Benchmark for Hg3(PO4)Cl (P213)

Volume
- calculated, PBE: 15.9 Å³/atom
- calculated, r2SCAN: 16.16 Å³/atom
- calculated, PBEsol: 16.12 Å³/atom
- calculated, SevenNet-0+D3(BJ) (machine-learned potential): 16.4 Å³/atom
- measured: 15.83 Å³/atom (diffraction)

Lattice constant a
- calculated, PBEsol: 8.341 Å
- measured: 8.291 Å (diffraction)